DFT results

formula; space group; case; experiment; method; volume per atom [Å3/atom]
Mg2AsBr; R-3m, No. 166; -1% isotropic strain within the (10-10) plane; -; LDA; 22
ZrTiSiGe; Pmmm, No. 47; -; -; r2SCAN; 17
Be2YNbSi2; P-3m1, No. 164; +2% isotropic strain within the (0001) plane; -; PBEsol; 15
PdNiAg2Sn4; P-3m1; -; -; vdW-DF-C09; 21
BeCdZnSe3; P3m1, No. 156; -; -; PBEsol; 22
RuPt; P-6m2, No. 187; pressurized to 2 GPa; -; rev-vdW-DF2; 15
HgZn2SeTe2; P3m1; at 6 GPa; -; Stillinger-Weber (force field); 26
CdF2; P4_2/mnm, No. 136; -; CdF2 (Fm-3m): volume 13.03 Å³/atom (diffraction); LDA; 14
GaAl3S6; R3; +0.8% biaxial strain in the (0001) plane; -; PET-OMat-S (machine-learned potential); 18
Sc4YN5; R-3m, No. 166; -; -; MACE-MPA-0 (machine-learned potential); 12
AgCuAl; C2/m, No. 12; -1.5% isotropic strain within the (001) plane; -; PET-OMAD-S (machine-learned potential); 14
antiperovskite ZnCNi3; -; -; -; SCAN; 10
GaAlN2; P3m1, No. 156; +1% isotropic strain within the (0001) plane; -; PET-OMat-S (machine-learned potential); 11
Zn4SSe2Te; C2/m, No. 12; -; -; PBEsol; 19
Cu2TlInSe4; I-4, No. 82; +1.2% strain applied along the [001] axis; -; PBE; 26
Ba4BiSb; I4mm; -1% biaxial strain in the (001) plane; -; PET-OMat-S (machine-learned potential); 45
Pt6SnSi; P4/mmm; at 1.5 GPa; -; PBEsol; 15
MgSnCSe; R3m, No. 160; -; -; MACE-MPA-0 (machine-learned potential); 22
MgY2O4; I4/mmm; -; -; PBEsol; 12
RuSb4; P2_1/c, No. 14; -; -; LAK; 27
In6GaAlN8; Pm, No. 6; -1.5% isotropic strain within the (001) plane; -; GFN1-xTB (tight binding); 16
In5P4Sb; R3m, No. 160; -; -; GFN1-xTB (tight binding); 28
15R-SiC; -; +0.5% isotropic strain within the (0001) plane; unstrained SiC (P3m1): volume 10.34 Å³/atom (diffraction); PBEsol; 10
alpha-Bi2SeO5; -; +1% strain applied along the [001] axis; unstrained Bi2SeO5 (Aem2): volume 15.91 Å³/atom (293 K, diffraction); SevenNet-l3i5+D3(BJ) (machine-learned potential); 16